Calculated properties

crystal	symmetry	system	experiment	functional	remark	result
Ti4IrAg	P4/mmm	-	-	MS0	-	electronic density of states near the Fermi level (within about 0.2 eV) 0.478 states/eV per atom
SrCaTi2O6	Pmc2_1	-	-	r²SCAN	-	lowest zone-centre optic mode frequency (negative when imaginary) 65.33 cm⁻¹; average high-frequency dielectric constant 5.447; static refractive index n(0) averaged over directions 2.334
CoSn	P2_1/m	at the lattice parameters of AuSn	-	r²SCAN	-	electronic density of states near the Fermi level (within about 0.2 eV) 0.632 states/eV per atom; mean Fermi velocity ⟨vF⟩ 4.712 10⁵ m/s; spin polarisation in the vicinity of the Fermi level -34.94 %; largest local magnetic moment (spin contribution) 1.903 μB
Ge2STeSe2	Cm	-	-	HSE06+D3(BJ)	-	average electron effective mass 0.40 m_0
Rb2PdF3Cl	Amm2	-	-	TASK	doubtful	reciprocal of the direction-averaged inverse hole effective mass 2.507 m_0
Li4NF	R-3m	-	-	DD-RSH-CAM	-	calculated bandgap energy 2.79 eV
Au2ZnGeS4	I-42m	-	-	r2SCAN+SOC	-	E_form -0.29 eV/atom
Li2SrCaAs2	P-3m1	-	-	QSGW	-	calculated bandgap energy 2.20 eV
SrIn2O4	Pnma	-	static permittivity = 11.2 (polycrystal, infrared reflectivity)	r²SCAN	-	εs 13.3
CsNaCdTe2	I-4m2	-	-	PET-OMat-S (machine-learned potential)	-	E_form -0.85 eV/atom
TaZn	P4/mmm	-	-	WC	doubtful	c-axis Drude plasma frequency 3.755 eV
GaAl2N3	I-4m2	uniaxial strain ∥ [001]: -3%	GaAl2N3 (alloy, P63mc): band gap = 4.87 eV (film, optical transmittance and reflectance)	PBE0	-	calculated bandgap energy 5.22 eV
Mg2ScCu	P4mm	-	-	r²SCAN	-	phonon contribution to the basal-plane electrical resistivity at room temperature 10.42 uOhm cm; ρc (phonon-limited, 300 K) 12.53 uOhm cm; electron-phonon coupling constant λ 0.284; electron mean free path at room temperature 10.71 nm
K2ZnO2	I4/mmm	-	-	PBEsol	-	C33 96.29 GPa; C44 9.53 GPa; Poisson's ratio (Voigt–Reuss–Hill average) 0.304; isotropic aggregate VP 4.254 km/s; polycrystalline transverse sound velocity 2.257 km/s; Debye characteristic temperature from elastic data 277.4 K
CdPb3Se2STe	Cm	at the lattice parameters of CdHg3Se2STe	-	r²SCAN	-	average nearest-neighbour interatomic distance 2.732 Å; ⟨d⟩ from the Pb site to its 4 NNs 2.974 Å
Ge5Si2C	P3m1	uniaxial strain ∥ [11-20]: -0.75%	-	SevenNet-0 (machine-learned potential)	-	lowest zone-centre optic mode frequency (negative when imaginary) 48.23 cm⁻¹
Cs2KAlF6	Fm-3m	at the lattice parameters of Cs2KSbF6	-	PBE0	-	calculated minimum direct band gap 8.311 eV
MgCu	P4/mmm	-	-	r2SCAN+D3(BJ)	-	electronic density of states near the Fermi level (within about 0.4 eV) 0.282 states/eV per atom; directionally averaged bare plasma frequency 8.661 eV; Drude plasma frequency for light polarized in the basal plane 8.651 eV; c-axis Drude plasma frequency 8.680 eV; ρ × λ (directional average) 8.338 10⁻¹⁶ Ω m²; bulk resistivity × MFP, basal plane 8.343 10⁻¹⁶ Ω m²
TiSiN2O	Cc	-	-	PET-OMAD-S (machine-learned potential)	without LO-TO splitting	top zone-centre optical mode 940 cm⁻¹
CsKPdGe2	P-6m2	+1% biaxial strain in the (10-10) plane	-	B3LYP	-	lowest zone-centre optic mode frequency (negative when imaginary) 18.13 cm⁻¹
ordered Mg0.5Hg0.5Te	Amm2	-	-	HSE06	-	E_form -0.59 eV/atom
TaFePtPd	I-4m2	-	-	PBEsol	-	lowest zone-centre optic mode frequency (negative when imaginary) 119.9 cm⁻¹
Na2ScBiS4	P2/m	-	-	MACE-MPA-0 (machine-learned potential)	without LO-TO splitting	top zone-centre optical mode 277 cm⁻¹
CuSbAs2	I-42d	-	-	r²SCAN	-	lowest zone-centre optic mode frequency (negative when imaginary) 65.03 cm⁻¹